Compound  Space group  Case  experimental value  Theory  Remark  Bulk modulus B [GPa]
WMoSi₄  P2, #3  -  -  PET-OMat-S (machine-learned potential)  -  205
Zn2Sc2S5  P-3m1  -  -  PBE+D3(BJ)  -  56
PbGeO4  Cmmm  -  -  SevenNet-l3i5+D3(BJ) (machine-learned potential)  -  155
In₂GaP₃  I4̄m2, #119  using the In₂GaAs₃ cell parameters  -  PET-OMat-S+D3(BJ) (machine-learned potential)  doubtful: a control may not isolate what it is meant to, or may not be quite as described  37
tantalum disilicide  I4/mmm, #139  -  TaSi2 (P6422): bulk modulus = 192.5 GPa (295 K, resonant ultrasound spectroscopy)  GGA-PBE  -  180
niobium tetratelluride  P4/mcc, #124  -  -  GGA-PBEsol  -  39
BaSrHfTiO₆  Pmmm, #47  -  -  MACE-MPA-0+D3(BJ) (machine-learned potential)  -  172
Janus SnSSe  -  -  -  optB88-vdW  -  34
fcc lithium metal  -  -  Li (Im-3m): bulk modulus = 11.6 GPa (experimental value quoted from Kittel's table)  GGA-PBEsol  -  14
Y₂GeHfO₇  Cm, #8  -  -  MACE-MPA-0 (machine-learned potential)  -  110
alpha-magnesium chloride  R3̄m, #166  -  -  r²SCAN+D3(BJ)-ATM  -  23
B2 nickel monoaluminide  -  -  bulk modulus = 158 GPa  SevenNet-l3i5 (machine-learned potential)  -  163
Co₂NiAl  C2/m, #12  -  -  PET-OMat-S (machine-learned potential)  -  167
CaPbHf2O6  P4/mmm  -  -  GGA-PBEsol  -  179
InAlAsSb  Pmm2  -  -  GGA-PBE  -  49
AuGa2  Fm-3m  -  -  LDA  -  100